DFT results

r2SCANh gives PtSiS (P21/c) a ΔHf of -0.82 eV atom⁻¹.
PBE predicts that triclinic Cs2NaRuO4 (P-1, No. 2) has a ΔHf of -1.27 eV atom⁻¹.
r2SCANh predicts that CaCdO2 (R-3m) has a ΔHf of -2.19 eV atom⁻¹.
r2SCAN gives EuRh2P2 (I4/mmm) a ΔHf of -1.09 eV atom⁻¹.
r2SCAN0 predicts that cubic perovskite cesium magnesium chloride has a ΔHf of -2.29 eV atom⁻¹.
r2SCAN predicts that cubic CoNiBe2 (F-43m, No. 216) has a ΔHf of -0.08 eV atom⁻¹.
rev-vdW-DF2 gives trigonal CdZnS2Cl (P-3m1, No. 164) a ΔHf of -0.69 eV atom⁻¹.
When SmOBr (P4/nmm) is measured, the formation enthalpy is -941.3 kJ/mol, or -3.252 eV per atom (with estimated heat capacities, at 298 K, by Knudsen effusion). rev-vdW-DF2 gives tetragonal samarium oxybromide (P4/nmm, No. 129) a ΔHf of -3.02 eV atom⁻¹.
PBE predicts that hexagonal SnTaS2 (P63/mmc, No. 194) has a ΔHf of -0.86 eV atom⁻¹.
r2SCAN+rVV10 predicts that tetragonal uranium oxytelluride (P4/nmm, No. 129) has a ΔHf of -2.42 eV atom⁻¹.
BEEF-vdW gives monoclinic Y2ZnGe (P21/m, No. 11) a ΔHf of -0.63 eV atom⁻¹.
r2SCAN+rVV10 gives PrSbTe (P4/nmm) a ΔHf of -1.39 eV atom⁻¹.
PBE gives Cs2Au3O2Cl (R-3m) a ΔHf of -0.79 eV atom⁻¹.
r2SCAN+U+rVV10 predicts that NaFe2O4 (P-1) has a ΔHf of -1.56 eV atom⁻¹.
r2SCAN gives orthorhombic Np3Pt3Ga8 (Immm, No. 71) a ΔHf of -0.68 eV atom⁻¹.
r2SCAN gives GdNi4Sn (F-43m) a ΔHf of -0.30 eV atom⁻¹.
r2SCAN+rVV10 predicts that RbAg2PS4 (I-42m) has a ΔHf of -0.59 eV atom⁻¹.
r2SCAN gives trigonal BaMg2In2N4 (P-3m1, No. 164) a ΔHf of -0.52 eV atom⁻¹.
r2SCAN predicts that orthorhombic CaNb2O4 (Pnnm, No. 58) has a ΔHf of -2.87 eV atom⁻¹.
r2SCAN predicts that tetragonal Cs2AuSn (P-42m, No. 111) has a ΔHf of -0.33 eV atom⁻¹.
r2SCAN+rVV10 gives triclinic tin(IV) iodate (P-1, No. 2) a ΔHf of -0.58 eV atom⁻¹.
r2SCAN predicts that Hg6Ge3Se11 (P1) has a ΔHf of -0.24 eV atom⁻¹.
r2SCAN gives ZnRu2O6 (P42/mnm) a ΔHf of -1.19 eV atom⁻¹.
r2SCAN predicts that orthorhombic BeMnF4 (Cmcm, No. 63) has a ΔHf of -3.17 eV atom⁻¹.
r2SCAN+U+rVV10 predicts that CsWCl6 (C2/c) has a ΔHf of -1.38 eV atom⁻¹.
r2SCAN predicts that hexagonal Au2In2Bi (P63/mmc, No. 194) has a ΔHf of -0.20 eV atom⁻¹.
r2SCAN+U gives monoclinic NaV4O10 (P21/m, No. 11) a ΔHf of -2.36 eV atom⁻¹.
PBE gives tetragonal NdIrAl4Si2 (P4/mmm, No. 123) (no spin) a ΔHf of -0.60 eV atom⁻¹.
r2SCAN+U+rVV10 predicts that monoclinic MnTiI5 (P2/c, No. 13) has a ΔHf of -0.78 eV atom⁻¹.
PBEsol gives BaAg2TiSe4 (P2/c) a ΔHf of -0.96 eV atom⁻¹.
PBE predicts that tetragonal Ti2ReB2 (P4/mbm, No. 127) has a ΔHf of -0.84 eV atom⁻¹.
In the lab, Bi2O3 (monoclinic, P21/c) shows a formation enthalpy of -574 kJ/mol, or -1.19 eV/atom (298 K). r2SCAN gives HP-bismuth oxide (P31c, No. 159) a ΔHf of -1.25 eV atom⁻¹.